r2SCAN run on WNbSi2 (space group Pmc2_1, no. 26) finished: volume per atom = 14.7 Å³ per atom
LDA run on Cs2SnI6 (space group Fm-3m) finished: volume per atom = 40.4 Å³ per atom; vs experiment: volume 43.67 Å³/atom (293 K, diffraction)
r2SCAN run on Sc4InN5 (space group Immm) finished: longest N–neighbour distance in the first coordination sphere = 2.328 Å
TPSS run on Nb2W2Mo (space group Cm, no. 8), under biaxial strain of -3% in the (001) plane finished: electronic density of states near the Fermi level (within about 0.2 eV) = 0.497 states/eV per atom